CsVOF3 [Pbam, No. 55] by HSE06 hybrid DFT → calculated least direct gap 4.34 eV
RbHCl2 [I4/mcm, No. 140] by HSE06 hybrid DFT → calculated least direct gap 6.74 eV
rutile tin dioxide [P42/mnm, No. 136] by HSE06 hybrid DFT → calculated least direct gap 2.82 eV, calculated band gap with spin-orbit coupling 2.83 eV [experiment: band gap = 3.5 eV (n-type electrode), band gap = 3.8 eV (rutile, powder, UV-vis-NIR diffuse reflectance)]
cubic perovskite cesium calcium bromide [Pm-3m, No. 221] by HSE06 hybrid DFT → calculated least direct gap 5.97 eV, calculated band gap with spin-orbit coupling 5.61 eV
aluminum thiophosphate [P-42c, No. 112] by HSE06 hybrid DFT → calculated least direct gap 4.12 eV
Ca5P8 [C2/m, No. 12] by HSE06 hybrid DFT → calculated least direct gap 1.91 eV
YAlSe3 [Pm, No. 6] by HSE06 hybrid DFT → calculated least direct gap 2.48 eV
Cd2SbAs2Cl [C2/c, No. 15] by HSE06 hybrid DFT → calculated least direct gap 2.06 eV
B-tantalum pentoxide [C2/c, No. 15] by HSE06 hybrid DFT → calculated least direct gap 4.94 eV, calculated band gap with spin-orbit coupling 4.70 eV [experiment: Ta2O5 (Amm2): band gap = 4.0 eV (powder, diffuse reflectance); Ta2O5 (phase not stated): band gap = 4.0 eV (approximate)]
Rb2AsS3 [C2/m, No. 12] by HSE06 hybrid DFT → calculated least direct gap 3.01 eV
Al2SbP [I-42d] by HSE06 hybrid DFT → calculated least direct gap 1.81 eV
Sr2Ca2P2O [I4/mmm, No. 139] by r2SCAN meta-GGA → calculated least direct gap 1.98 eV
sodium telluride [Fm-3m, No. 225] by HSE06 hybrid DFT → calculated least direct gap 2.93 eV
CaCrF6 [R-3] by r²SCAN+U → calculated least direct gap 1.26 eV
SrAg2SiS4 [I222, No. 23] by HSE06 hybrid DFT → calculated least direct gap 2.09 eV, calculated band gap with spin-orbit coupling 1.69 eV [experiment: SrAg2SiS4 (tetragonal Ag2BaGeS4 type, I-42m): band gap = 2.08 eV (powder, diffuse reflectance)]
zinc-blende GaAs [F-43m] by r²SCAN+rVV10 → calculated least direct gap 1.03 eV [experiment: band gap = 1.42 eV (zincblende, 300 K, spectroscopic ellipsometry)]
MnPt2Se6 [P-31m, No. 162] by HSE06 hybrid DFT → calculated least direct gap 0.45 eV, calculated band gap with spin-orbit coupling 0.42 eV
Sc3AlO6 [R-3, No. 148] by HSE06 hybrid DFT → calculated least direct gap 6.34 eV
PrEr3S6 [P21/m, No. 11] by HSE06 hybrid DFT (remark: 4f levels left out) → calculated least direct gap 1.78 eV
irarsite (IrAsS) [P213, No. 198] by HSE06 hybrid DFT → calculated least direct gap 2.89 eV
MgHgCd2Se4 [I-42m] by HSE06 hybrid DFT → calculated least direct gap 1.61 eV
yttrium(III) telluride [Fddd, No. 70] by HSE06 hybrid DFT → calculated least direct gap 1.29 eV, calculated band gap with spin-orbit coupling 0.96 eV
MnIrO4 [I41md] by HSE06 hybrid DFT → calculated least direct gap 1.54 eV
Sb [I-43m] by HSE06 hybrid DFT → calculated least direct gap 1.42 eV